Simulation summary

Compound	Symmetry	Case	Theory	Remark	Result	experiment
Ca₂BaP₂	P3̄m1	under uniaxial strain of +3% in the [112̄0] direction, other dimensions fixed	rev-vdW-DF2	-	theoretical energy band gap 1.40 eV	-
Cd₂PdY₃	P4/mmm	-	mBEEF	-	formation energy -0.64 eV/atom	-
Ga₂CaSiN₄	I4̄2m	-	DFT (r2SCAN)	without LO-TO splitting	maximum zone-center phonon frequency (no LO-TO splitting) 833 1/cm	-
AlIn₃NSb₃	Amm2	-	r2SCAN+D3(BJ)	-	theoretical energy band gap 0.00 eV	-
YLiSe₂	I4₁/amd	-	HSEsol+SOC	-	volume 22.5 Å³/atom	-
SnPb₄STe₄	R3̄m	-	DFT-PBEsol	doubtful	Tr(κL)/3 at 300 K 1.221 W/(m K); lattice thermal conductivity κL along c at 300 K 1.348 W/(m K); average lattice thermal conductivity of the isotopically pure crystal at 300 K 1.224 W/(m K)	-
silver aluminum oxide	Pna2₁	+1.5% uniaxial strain parallel to [001]	DFT-PBEsol	without LO-TO splitting	maximum zone-center phonon frequency (no LO-TO splitting) 834 1/cm	unstrained AgAlO2 (3-layer polytype, R-3m): highest zone-centre phonon 711 cm⁻¹ (powder, Raman)
IrGe2	Fm-3m	on the lattice of IrSn2	HISS+SOC	-	theoretical energy band gap 0.00 eV	-
TiHf₂Mg	P4/mmm	-	DFT (r2SCAN)	-	ρ 8.476 g/cc; mean nearest-neighbour (NN) spacing 2.983 Å; lattice parameter along the a axis 3.011 Å; lattice parameter c 9.271 Å; average Hf-site bond length (12 nearest neighbors) 3.105 Å	-
AlKS₂	I4̄m2	-	DFT-PBEsol	-	elastic stiffness constant C13 21.78 GPa; elastic stiffness constant C33 74.13 GPa; elastic stiffness constant C44 20.86 GPa; ν (Hill average) 0.271; longitudinal acoustic velocity (polycrystalline average) 5.559 km s⁻¹; shear sound speed (polycrystalline) 3.116 km s⁻¹	-
ordered Sn₀.₇₅Si₀.₂₅	Pmma	-	DFT (r2SCAN)	-	lowest zone-center optical phonon frequency (negative if imaginary) 38.92 1/cm	-
ordered Mg₀.₈Zn₀.₂Se	I4̄m2	-	SCAN+rVV10	-	theoretical energy band gap 2.84 eV	-
4H-carborundum	-	biaxially strained by -2.4% in the (0001) plane	hybrid DFT (HSE06)	-	theoretical energy band gap 3.04 eV	unstrained SiC (4H, P63mc): band gap 3.2 eV (scanning tunnelling spectroscopy)
Y₆Sb₃TeSe₂	C2/m	-	MACE-MPA-0 (machine-learned potential)	-	G_Hill 34.94 GPa; VRH Young's modulus 87.77 GPa; highest Γ-point phonon frequency of the simulation cell 174.7 1/cm; energy relative to the composition-weighted average of Y₂SbTe and Y₂SbSe in their P4/mmm forms -1.518 meV/atom; ν (Hill average) 0.256; longitudinal acoustic velocity (polycrystalline average) 4.266 km s⁻¹	-
Ga₂AuAg₃La₂Mg₂	C2	-	hybrid DFT (HSE06)	-	DOS within ~0.2 eV of EF 0.521 states/eV per atom	-
HfSiO4	I41/amd	-	SevenNet-l3i5 (machine-learned potential)	without LO-TO splitting	maximum zone-center phonon frequency (no LO-TO splitting) 966 1/cm	highest zone-centre phonon 1022 cm⁻¹ (powder, Raman spectroscopy)
Ga₂AgCuZr₈	P422	-	DFT (LDA)	-	DOS within ~0.4 eV of EF 1.145 states/eV per atom	-
Ga₅N₂AsSb₂	Cm	-	PET-MAD-S 1.6 (machine-learned potential)	-	G_Hill 40.68 GPa; VRH Young's modulus 103.9 GPa; ν (Hill average) 0.278; longitudinal acoustic velocity (polycrystalline average) 4.705 km s⁻¹; shear sound speed (polycrystalline) 2.611 km s⁻¹; elastic-constant Debye temperature TD 322.6 K	-
Ga₂ZnRu₃	P4/mmm	-	DFT (LDA)	-	DOS within ~0.2 eV of EF 1.080 states/eV per atom	-
Bi₂CuRuO₆	R3	pressurized to 6 GPa	PBEsol+DMFT	not the ground state	maximum dynamically screened moment of a d shell in the paramagnetic state 1.546 μ_B; maximum instantaneous local moment of a d shell 1.955 μ_B	-
AuGeAs	P3m1	-	PET-OMAD-S (machine-learned potential)	-	G_Hill 27.32 GPa; VRH Young's modulus 74.90 GPa; elastic stiffness constant C11 125.4 GPa; elastic stiffness constant C12 68.69 GPa; elastic stiffness constant C13 90.60 GPa; elastic stiffness constant C33 123.6 GPa	-
ordered Cd₀.₈Hg₀.₂Te	I4̄m2	-	DFT-PBEsol	-	B0 41 GPa	-
K3AuSeS	R3c	-	hybrid DFT (HSE06)	doubtful: it includes the strain energy of another functional's geometry	energy relative to the composition-weighted average of K₃AuSe₂ and K₃AuS₂ in their R3̄c forms 1.892 meV/atom	-
InSrNaF₆	P312	in the NaSrGaF₆ lattice	hybrid DFT (HSE06)	-	mean nearest-neighbour (NN) spacing 2.110 Å; average In-site bond length (6 nearest neighbors) 2.059 Å	-